When YAlN₂ (P3m1, trigonal) (-1.5% biaxial strain in the (10-10) plane, other dimensions held) is calculated with DD-RSH-CAM, the calculated min. direct gap is 3.987 eV.
We ran DFT-LDA on AlRhF₆ (R3̄, rhombohedral) (-3% uniaxial strain along [1-100]) and found that its calculated min. direct gap is 1.708 eV.
We ran HSE06 hybrid DFT on SiGe3 (R3m) and found that its calculated min. direct gap is 1.073 eV.
We ran mBEEF on K₂TeS₃ (Cc, monoclinic) (on the lattice of Ag2TeS3) and found that its calculated min. direct gap is 1.734 eV.
When AlB3P3As (Pm) is calculated with MN12-SX, the calculated min. direct gap is 1.261 eV.
We ran M06 on Ga₂Al₃N₅ (R3m, rhombohedral) and found that its calculated min. direct gap is 5.003 eV. Measurements on Ga2Al3N5 (alloy, P63mc) find a band gap of 5.0 eV (film, 10 K, band-edge photoluminescence peak).
When HfGe₃Si₂N₈ (R3m, rhombohedral) is calculated with WC, the calculated min. direct gap is 1.801 eV.
When AlInN₂ (Pmn2₁, orthorhombic) is calculated with HSE06 hybrid DFT, the calculated min. direct gap is 2.207 eV. When Al0.5In0.5N (alloy, wurtzite, P63mc) is measured, the optical gap is 2.56 eV (film, sputtered on sapphire, degenerate n-type 10^20-10^21 cm-3, Burstein-Moss shifted).